First-principles data

A freestanding sheet of AgBr was studied in vdW-DF, where its electron affinity equals 4.5 eV.
Within DFT (LDA), C5Ge3W2 (space group I-4m2) is found to have a density of states within about 0.2 eV of the Fermi level of 0.361 states/eV per atom.
Within LAK, Ru2Ni5Ge2Si2 (space group P3m1) (remark: doubtful: it includes the strain energy of another functional's geometry) is found to have an energy of formation of -0.2 eV/atom.
trigonal Te (uniaxial [11-20] strain of +1%) was studied in PBE+D3(BJ), where its lowest optical phonon at the zone centre (negative if imaginary) equals 80.54 cm⁻¹.
ordered WS1.25Se0.75 (space group P3m1) ((0001) in-plane biaxial strain of -1.5%) was studied in DFT (LDA), where its hole mass (harmonic mean over directions) equals 0.851 m_e.
Within DFT-PBEsol, CrN6NbTi4 (space group P-3m1) (+1% uniaxial deformation along [0001], cell otherwise fixed) is found to have a density of states within about 0.4 eV of the Fermi level of 0.442 states/eV per atom, a spin polarisation near the Fermi level of 4.30 %, a largest spin moment on one atom of 2.157 μB, an energy relative to the unstrained cell of 1.305 meV/atom and a uniaxial stress, positive in tension of 4.638 GPa.
Within DFT (LDA), CuO2Sn (space group P4mm) (remark: doubtful) is found to have a density of states within about 0.2 eV of the Fermi level of 0.379 states/eV per atom.
Within DFT-PBEsol, Ge3Si7VW4 (space group Cm) is found to have a lattice constant a of 19.86 Å, a lattice constant b of 4.552 Å, a lattice constant c of 4.564 Å, a density of 9.725 g/cm³, a mean distance to the nearest neighbour of 2.576 Å and a β of the conventional cell of 96.43 °.
Within DFT-PBE, CLi6Te (space group P-6m2) is found to have an energy of formation of -0.1 eV/atom.
FeGeSi (space group Ima2) (spin polarisation off) was studied in DFT-PBE (remark: doubtful), where its density of states within about 0.4 eV of the Fermi level equals 0.807 states/eV per atom.
Br6NaTlZn2 (space group Pmm2) (at a pressure of 5 GPa) was studied in DFT-PBEsol, where its volume equals 25 Å³/atom.
Within DFT-PBE, HfO4Si (space group P21) is found to have a density of 3.515 g/cm³, a mean distance to the nearest neighbour of 1.731 Å, a lattice constant a of 7.992 Å, a lattice constant b of 8.006 Å, a lattice constant c of 7.993 Å and a β of the conventional cell of 90.46 °. When HfO4Si (tetragonal, I41/amd) is measured, the density is 7 g/cm³ (298 K).
CoGe2NiSi2 (space group R-3m) (under +2.25% shear between [1-100] and [0001]) was studied in PET-OMat-S (machine-learned potential), where its energy relative to the unstrained cell equals 0.899 meV/atom and its shear stress equals 0.895 GPa.
Within rev-vdW-DF2, B1 NY is found to have a volume of 15 Å³/atom. In the lab, NY (Fm-3m) shows a volume of 14.50 Å³/atom (diffraction).
Within DFT-PBE, ordered Cs0.5Rb0.5Cl (space group P4/mmm) ((001) in-plane biaxial strain of +1%) (remark: without LO-TO splitting) is found to have a top optical phonon of 140 cm-1.
TlAlF4 (space group I4/mcm) was studied in HSE06@PBE, where its calculated band gap equals 5.3 eV.